DFT results

Within vdW-DF-cx, AlB2-type yttrium diboride (P6/mmm, #191) is found to have a unit cell dimension a of 3.286 Å and a c lattice constant of 3.837 Å. When it is measured, a = 3.304, c = 3.846 Å (diffraction). half-Heusler titanium cobalt antimonide was studied in r2SCAN+rVV10, where its μ$_{spin}$(Ti) equals 0.00 μB and its μ$_{spin}$(Co) equals 0.00 μB.